Computed values

With GGA-PBEsol, we obtain for In2GeCl6 (Fm-3m) a refractive index by PBEsol's electronic permittivity of 2.18 and a lowest phonon that joins the band edges of 2.6 meV. Calculations on the (001) surface of Ag2HgSiTe2Se2 (C2) with r²SCAN+rVV10 yield a surface energy of 0.37 J/m2. Calculations on pyroxmangite (MnSiO3) (P-1) with r²SCAN+U, at 300 K with vibrations yield a volume at 300 K with vibrations by r2SCAN+U of 11.71 Å³ per atom. In the lab, it shows a volume of 11.60 Å³/atom (diffraction). With r²SCAN, we obtain for LiLaAlSbO6 (P312) a magnetic moment of 0.00 μB/atom. With r²SCAN, we obtain for Ti2NbC2 (C2/c) a density of 5.63 g/cm³, an energy above competing phases of 62 meV/atom, a cohesive energy of 6.98 eV/atom and a states at Fermi level of 0.45 per eV per atom. With r²SCAN, we obtain for a (3-2-12) slab of Sr6ScAl(BO3)6 (R-3) a surface energy of 1.07 J/m2. Calculations on β-Bi2O3 with r²SCAN+rVV10 yield a formation energy of -1.33 eV/atom. Experimentally, Bi2O3 (α (bismite), P21/c) has a formation enthalpy of -573.9 kJ/mol (298 K). With r²SCAN+U, we obtain for FeAlBP3O12 (P-6) a formation energy of -2.57 eV/atom.